Calculated properties

SnP<sub>2</sub>S<sub>6</sub> in R3, structure relaxed with r2SCAN+rVV10 | G0W0 from r2SCAN, plus r2SCAN's shift by spin-orbit coupling | calculated E<sub>g</sub> (direct): 2.67 eV
o-silicon phosphide | BEEF-vdW | V/N: 22.4 Å³/atom [experimental value: volume 20.64 Å³/atom (293 K, diffraction)]
pyrope (Mg<sub>3</sub>Al<sub>2</sub>Si<sub>3</sub>O<sub>12</sub>) | PBE | V/N: 9.7 Å³/atom [experimental value: volume 9.40 Å³/atom (diffraction)]
Y3Ga5O12 in Ia-3d | HSEsol | isotropic modulus of rigidity: 94.2 GPa | polycrystalline elastic modulus E: 242 GPa | isotropic Poisson ratio ν: 0.283 | stiffness matrix element C11: 304 GPa | stiffness matrix element C12: 126 GPa | stiffness matrix element C13: 126 GPa [experimental value: shear modulus 92 GPa (garnet, single crystal, average from measured elastic constants, Brillouin scattering), Young's modulus 235 GPa (garnet, single crystal, average from measured elastic constants, Brillouin scattering), Poisson's ratio 0.28 (garnet, single crystal, average from measured elastic constants, Brillouin scattering), C11 290.3 GPa (ultrasonic velocities), C12 117.3 GPa (garnet, single crystal, 300 K)]
antimony pentoxide in C2/c | HSEsol | calculated bandgap: 2.58 eV [experimental value: Sb2O5 (phase not stated): band gap 3.0 eV (anodic passive film on the metal)]
half-Heusler zirconium nickel tin in F-43m | optB88-vdW | lattice constant a: 6.140 Å [experimental value: a = 6.115 Å (powder X-ray diffraction)]
B2 RhAl in Pm-3m | BEEF-vdW | V/N: 13.6 Å³/atom
B2 TiCo in Pm-3m | B3LYP | isotropic modulus of rigidity: 94.3 GPa | polycrystalline elastic modulus E: 232 GPa | isotropic Poisson ratio ν: 0.232 | stiffness matrix element C11: 264 GPa | stiffness matrix element C12: 84.4 GPa | stiffness matrix element C13: 84.4 GPa [experimental value: shear modulus 54 GPa, Young's modulus 143 GPa, C11 203 GPa (rectangular parallelepiped resonance), C12 129 GPa (rectangular parallelepiped resonance)]
calcium magnesium silicide in Pnma | PBE | formation energy: -0.44 eV atom⁻¹
cristobalite-type boron phosphate in I-4 | vdW-DF3-opt2 | formation energy: -2.41 eV atom⁻¹
full-Heusler Pd<sub>2</sub>MnSn | AM05 | spin magnetic moment of Mn: 3.84 Bohr magnetons [experimental value: ordered moment 4.23 μB (for Mn, magnetic and neutron diffraction study)]
rock salt magnesium sulfide | r2SCAN+D4 | lattice constant a: 5.184 Å [experimental value: a = 5.2 Å (cubic, 298 K)]
TiRh3 in Pm-3m | AM05 | formation energy: -0.63 eV atom⁻¹
LaRhO3 in Pnma | MS2 | V/N: 12.4 Å³/atom [experimental value: volume 12.43 Å³/atom (294 K, diffraction)]
mullite-type PbAlO(BO<sub>3</sub>) | HSE06+D3 | lattice constant a: 6.918 Å | lattice parameter b: 5.703 Å | lattice constant c: 7.991 Å [experimental value: a = 6.921, b = 5.713, c = 8.021 Å (295 K, powder neutron diffraction, on the paper's own axes)]
Ba<sub>2</sub>V<sub>4</sub>Te<sub>3</sub>O<sub>18</sub> in C2/c | r²SCAN | formation energy: -2.27 eV atom⁻¹